First-principles data

Ta11W3Pt2Se2 [P4mm], compare: mixture
functional: PBEsol
GGA-PBEsol atomic volume: 17.28 Å3/atom
E_form at the PBEsol level: -0.330 eV/atom

TaWO₅I [Cm, #8]
functional: r2SCAN
volume per atom: 16.8 Å3/atom

tellurium(IV) oxide (TeO₂) [P-42₁m, #113]
functional: r²SCAN+rVV10, harmonic
min ω_opt(Γ) (r2SCAN, < 0 if imaginary): 91 cm-1
maximum Γ-point phonon frequency ω_max (r²SCAN, no non-analytic term correction): 787 cm-1
minimum r2SCAN phonon frequency at cell-doubling zone-boundary points (negative if imaginary): 28 cm-1
most negative vibrational frequency with the r2SCAN meta-GGA (0 if all frequencies are real): 0 cm-1
phonon cutoff frequency from r2SCAN: 810 cm-1
phonon DOS centroid (r2SCAN): 327 cm-1
experiment: TeO2 (P43212): highest zone-centre phonon = 786 cm⁻¹ (single crystal, 85 K, Raman scattering)

Cs₂MnSe₄ [I-42d, #122]
functional: r2SCAN
volume per atom: 36.2 Å3/atom

K2Sr3Si8 [R-3m]
functional: r2SCAN
calculated density: 2.10 g/cm3
E_compound − E_competing phases: 86 meV atom⁻¹
atomisation energy per atom: 3.67 eV/atom

Rb₂CrHf₂O₆ [C2/m, #12]
functional: r2SCAN
volume per atom: 15.9 Å3/atom

SmMo₂Al₄ [I4/mmm, #139]
functional: PBEsol with Hubbard-I f levels
computed band gap in the Hubbard-I approximation (zero or set by a 4f level): 0.0 eV

K₃CrS₂F₄ [P-1, #2]
functional: r²SCAN+rVV10
total magnetic moment per atom: 0.00 μB/atom

HfTaO3N [P21]
functional: HSE06
computed bandgap energy: 4.17 eV
experiment: Ta0.5Hf0.5N0.5O1.5 (alloy, P21/c): band gap = 2.27 eV (diffuse reflectance)

TiB4O8 [I41/a]
functional: HSE06
computed bandgap energy: 5.87 eV

LaSbSe [P4/nmm]
functional: r2SCAN
formation enthalpy: -1.76 eV/atom

MnHfF6 [Cmcm]
functional: r²SCAN+U
remark: the magnetic order is undecided
total magnetic moment per atom: 0.00 μB/atom